According to MACE-MPA-0 (machine-learned potential), CaHf2Pb2 (P4/nmm) (remark: without LO-TO splitting) has a top zone-centre optical mode of 138 1/cm.
According to LDA, Al3NAsSb (#156) (remark: without LO-TO splitting) has a top zone-centre optical mode of 671 1/cm.
At the SevenNet-l3i5 (machine-learned potential) level, Sn2GeSi3N8 (#6) (remark: without LO-TO splitting) shows a top zone-centre optical mode of 955 1/cm.
According to PBEsol, NaLaO2 (#166) (remark: without LO-TO splitting) has a top zone-centre optical mode of 416 1/cm.
When unstrained Si3N4 (beta, P63/m) is measured, the highest zone-centre phonon is 1045 cm⁻¹ (ceramic, 300 K, micro-Raman). According to PBEsol, beta-Si3N4 (#176) (-0.8% biaxial strain in the (0001) plane) (remark: without LO-TO splitting) has a top zone-centre optical mode of 1054 1/cm.
According to PBEsol, double perovskite Sr2MgMoO6 (#87) (-1.2% uniaxial strain along [100]) (remark: without LO-TO splitting) has a top zone-centre optical mode of 811 1/cm.
According to LDA, ordered Cd0.75Zn0.25Se (#6) (at 8 GPa) (remark: without LO-TO splitting) has a top zone-centre optical mode of 273 1/cm.
At the MACE-MPA-0 (machine-learned potential) level, HfSiS (#129) (+1% biaxial strain in the (001) plane) (remark: without LO-TO splitting) shows a top zone-centre optical mode of 300 1/cm.
At the WC level, rock-salt LuBi (Fm-3m) (remark: without LO-TO splitting) shows a top zone-centre optical mode of 121 1/cm.
According to PBE, Sr6SnPbO2 (#225) (remark: without LO-TO splitting) has a top zone-centre optical mode of 302 1/cm.
At the SevenNet-0 (machine-learned potential) level, Sn4C3Ge (#215) (remark: without LO-TO splitting) shows a top zone-centre optical mode of 530 1/cm.
At the PBEsol level, W2MoSi6 (#21) (remark: without LO-TO splitting) shows a top zone-centre optical mode of 422 1/cm.
According to PBE+D3(BJ), PbO (#129) (on the lattice of SnO) (remark: without LO-TO splitting) has a top zone-centre optical mode of 481 1/cm.
Experimentally, NaInS2 (rhombohedral layered, R-3m) has a highest zone-centre phonon of 293 cm⁻¹ (film, 300 K, Raman). At the PBEsol level, NaInS2 (#166) (+3% biaxial strain in the (0001) plane, other dimensions held) (remark: without LO-TO splitting) shows a top zone-centre optical mode of 264 1/cm.
According to PET-OMAD-S+D3(BJ) (machine-learned potential), ordered In0.5Ga0.5Se (#160) (remark: without LO-TO splitting) has a top zone-centre optical mode of 269 1/cm.
At the r²SCAN+D3(BJ) level, Tl (#194) (remark: without LO-TO splitting) shows a top zone-centre optical mode of 90 1/cm.